* Mn4Co2PbSi (space group P-4m2): HLE17 theoretical band gap 0.00 eV
* Zr2TiS3Se3 (space group R3), +1% uniaxial strain along [11-20], other dimensions held: DFT-LDA theoretical band gap 0.15 eV
* Ta₅W₄Mo (space group P4/mmm), uniaxial ε_[110] = +3%, ε_⊥ = 0: HSE theoretical band gap 0.00 eV
* C4H6N6O3 (space group C2/c), -2.4% biaxial strain in the (001) plane: HSE06+D3 theoretical band gap 3.22 eV
* Al4Co (space group Cmmm): PBEsol+DMFT theoretical band gap 0.00 eV
* V₂GaS₄ (space group I4₁/amd), uniaxial ε_[110] = +2%, ε_⊥ = 0: r²SCAN theoretical band gap 0.00 eV
* Fe₃Co₂ (space group P3̄m1), biaxially strained by -4.5% in the (0001) plane: DFT-LDA theoretical band gap 0.00 eV
* SnGeSSe (space group Pm): HSE theoretical band gap 0.72 eV
* UCu₂P₂O₁₀ (space group C2/m), biaxially strained by +3% in the (010) plane: HSE theoretical band gap 3.78 eV
* C6H4FN3 (space group Fdd2): r²SCAN+D3(BJ) theoretical band gap 3.53 eV
* Co₂PtPd (space group Pmmm): rSCAN theoretical band gap 0.00 eV
* SnPt₂S₃Se₃ (space group P3m1): HSE06+D3(BJ) theoretical band gap 1.06 eV
* p-chloranil (C₆Cl₄O₂): GW (G0W0 from r²SCAN) theoretical band gap 4.22 eV
* corundum-type Mg₄Ta₂O₉, biaxially strained by -1% in the (112̄0) plane: HSEsol theoretical band gap 5.76 eV
* delafossite silver indium oxide (space group R3̄m), biaxially strained by -2% in the (112̄0) plane: r²SCAN theoretical band gap 0.76 eV [measured: unstrained AgInO2 (R-3m): optical gap 1.9 eV (optical onset)]
* Cr3Si-type V₃Ge, sheared by +5.4% between the [110] and [001] axes: HISS theoretical band gap 0.00 eV [measured: unstrained V3Ge (A15, Pm-3n): band gap 0 eV (a metal, no gap)]
* Na2MnSiSe4 (space group P-4), +0.5% biaxial strain in the (100) plane: HSE theoretical band gap 2.92 eV
* Ga4Al2PSb5 (space group P3m1): HSE theoretical band gap 0.46 eV
* Zr3Au (space group P4/mmm): MN12-SX theoretical band gap 0.00 eV [measured: Zr3Au (Pm-3n): band gap 0 eV (a metal, no gap)]
* SrGeTe₂ (space group P4/mmm): HSE theoretical band gap 1.23 eV
* MgCd₃Zn₂S₆ (space group P3m1), biaxially strained by -2% in the (112̄0) plane: HSE theoretical band gap 2.53 eV
* Pb₂SSe (space group P4/nmm): rev-vdW-DF2 theoretical band gap 0.33 eV [measured: PbS0.5Se0.5 (alloy, Fm-3m): band gap 0.33 eV (300 K)]
* Ag₃PSe₄ (space group Pmn2₁): GGA-PBEsol theoretical band gap 0.34 eV
* CdRh2Se4 (space group C2/m): HSE theoretical band gap 0.57 eV